Computed values

spinel MnO$_{2}$ by r²SCAN => maximum spin magnetic moment on a single atom 2.615 μ_B [lab value: MnO2 (P42/mnm): ordered moment 2.34 μB (for Mn)]